Formula; Space group; measured; Functional; Volume per atom [Å^3/atom]
silver(III) oxide; Fdd2; volume 12.36 Å³/atom (diffraction); r2SCAN+rVV10; 12
nickel tantalate; Pbcn; NiTa2O6 (P42/mnm): volume 11.33 Å³/atom (diffraction); r2SCANh; 11
W4Ni4BeB3; Pm; -; DFT (r2SCAN); 10
K2SrHgSb2; Pmc21; -; r2SCAN+rVV10; 33
ordered Hf0.5Zr0.5N; R-3m; -; DFT (r2SCAN); 12
LiNbB4; Immm; -; DFT-PBEsol; 9
tin telluride; P63mc; SnTe (Fm-3m): volume 31.11 Å³/atom (diffraction); r2SCAN+rVV10; 33
NaCdSb; P-43m; -; DFT (r2SCAN); 27
CaYH4; P4/mmm; -; DFT (r2SCAN); 12
CaPrSe2; P4/mmm; -; DFT (r2SCAN); 27
ScMoBC; Cmcm; -; DFT-PBEsol; 11
Hf2(BO4)(PO4); I-4m2; -; DFT (r2SCAN); 10